PET-OMAD-S (machine-learned potential) predicts that CaCd2Sb2 (space group P-3m1) has an average volume per atom of 28 Å³ per atom. Experiment gives it a volume of 28.44 Å³/atom (diffraction).
PET-OMAD-S (machine-learned potential) predicts that NiOsAl2 (space group P4/mmm) has an average volume per atom of 13 Å³ per atom.